Simulation summary

HfSSe (space group P2/m), +1% uniaxial strain along [001]
functional: PBE+D3(BJ)
lowest optical phonon at the zone centre (negative if imaginary): 57.00 cm⁻¹

cubic RbCdF3 (space group Pm-3m)
functional: PBE+D4
lowest optical phonon at the zone centre (negative if imaginary): 60.03 cm⁻¹
mean electronic relative permittivity: 2.394
long-wavelength refractive index (mean over directions): 1.547
birefringence (extraordinary less ordinary index): 0.000

AlAs2Ga2Sb (space group P3m1)
functional: PET-OMat-S (machine-learned potential)
lowest optical phonon at the zone centre (negative if imaginary): 46.29 cm⁻¹

alpha-Ti (space group P63/mmc)
functional: EAM (force field)
lowest optical phonon at the zone centre (negative if imaginary): 119.3 cm⁻¹

Ga2InO6Sc (space group P-3m1), -1% biaxial strain in the (10-10) plane
functional: PBEsol
lowest optical phonon at the zone centre (negative if imaginary): 95.89 cm⁻¹
mean electronic relative permittivity: 4.495
long-wavelength refractive index (mean over directions): 2.120

AsGaInP (space group R3m), +2.4% biaxial strain in the (0001) plane
functional: PBE+D3(BJ)
lowest optical phonon at the zone centre (negative if imaginary): 54.56 cm⁻¹

O6Sn2TiZr (space group Pmm2)
functional: MACE-MPA-0 (machine-learned potential)
remark: doubtful: it relaxed to a cell whose proportions differ from the given one's by over 8%
lowest optical phonon at the zone centre (negative if imaginary): 31.64 cm⁻¹

CrK2O4 (space group Cmcm)
functional: PBEsol
lowest optical phonon at the zone centre (negative if imaginary): -40.76 cm⁻¹

GeHfO3 (space group Amm2)
functional: PET-OMat-S (machine-learned potential)
lowest optical phonon at the zone centre (negative if imaginary): -217.4 cm⁻¹

Au10CdSn (space group C2)
functional: SevenNet-l3i5 (machine-learned potential)
lowest optical phonon at the zone centre (negative if imaginary): 24.05 cm⁻¹

tetradymite-type Sb2SeTe2, -1.5% uniaxial strain along [11-20]
functional: LDA
lowest optical phonon at the zone centre (negative if imaginary): 50.57 cm⁻¹

rock-salt RbBr (space group Fm-3m), +1% biaxial strain in the (001) plane
functional: PBEsol
lowest optical phonon at the zone centre (negative if imaginary): 78.44 cm⁻¹
mean electronic relative permittivity: 2.563
long-wavelength refractive index (mean over directions): 1.601
birefringence (extraordinary less ordinary index): 0.004
experiment: unstrained RbBr (Fm-3m): electronic permittivity = 2.34, refractive index = 1.553 (powder, at 589 nm, grain immersion in white light)

SSe2TeZn4 (space group C2/m)
functional: PET-OMAD-S (machine-learned potential)
lowest optical phonon at the zone centre (negative if imaginary): -39.94 cm⁻¹

As2In5PSb2 (space group R3m)
functional: PET-OMat-S (machine-learned potential)
lowest optical phonon at the zone centre (negative if imaginary): 23.58 cm⁻¹

CuHfF6 (space group P-1)
functional: PET-MAD-S 1.6 (machine-learned potential)
remark: doubtful
lowest optical phonon at the zone centre (negative if imaginary): 101.3 cm⁻¹

MgN2Sn (space group R3m)
functional: PET-MAD-S 1.6 (machine-learned potential)
lowest optical phonon at the zone centre (negative if imaginary): 136.2 cm⁻¹